Calculated properties

## YAuO3 in No. 11
r2SCAN results
optical permittivity ε_opt: 5.74
lattice contribution to the permittivity ε_latt: 6.71
refractive index: 2.39
linear birefringence: 0.469
optical reflectivity at photon energies below Eg: 0.169
αe: 9.36 Å³ per formula unit

## Ga2AlTe3 in No. 12
r2SCAN and r2SCAN+rVV10 results
optical permittivity ε_opt: 7.98
lattice contribution to the permittivity ε_latt: 1.96
refractive index: 2.82
linear birefringence: 0.384
optical reflectivity at photon energies below Eg: 0.228
αe: 30.9 Å³ per formula unit

## CuGaTeSe in No. 24
HSE06 results
optical permittivity ε_opt: 8.74
refractive index: 2.96
linear birefringence: 0.018
optical reflectivity at photon energies below Eg: 0.244
αe: 16.6 Å³ per formula unit

## Mg3Fe2O7 in No. 36
r2SCAN+U and HSE06 results
optical permittivity ε_opt: 6.97
lattice contribution to the permittivity ε_latt: 16.2
refractive index: 2.64
linear birefringence: 0.286
optical reflectivity at photon energies below Eg: 0.203
αe: 18.6 Å³ per formula unit

## KNaEuNbO5 in No. 129
r2SCAN and HSE06 results
optical permittivity ε_opt: 3.32
lattice contribution to the permittivity ε_latt: 9.83
refractive index: 1.82
linear birefringence: 0.064
optical reflectivity at photon energies below Eg: 0.085
αe: 13.8 Å³ per formula unit

## BaInGaF6 in No. 156
HSE06 results
optical permittivity ε_opt: 2.83
refractive index: 1.68
linear birefringence: 0.045
optical reflectivity at photon energies below Eg: 0.065
αe: 12.1 Å³ per formula unit

## SrLa2O4 in Fd-3m
r2SCAN results
optical permittivity ε_opt: 3.60
lattice contribution to the permittivity ε_latt: 13.3
refractive index: 1.90
linear birefringence: 0.000
optical reflectivity at photon energies below Eg: 0.096
αe: 15.2 Å³ per formula unit

## YF3 in No. 185
r2SCAN results
remark: has imaginary modes
optical permittivity ε_opt: 2.66
refractive index: 1.63
linear birefringence: 0.010
optical reflectivity at photon energies below Eg: 0.057
αe: 3.90 Å³ per formula unit
max. polar LO freq.: 505 1/cm
measured: YF3 (Pnma): electronic permittivity 2.453 (along c, 295 K, polarized infrared reflectance), refractive index 1.46 (at 2500 nm)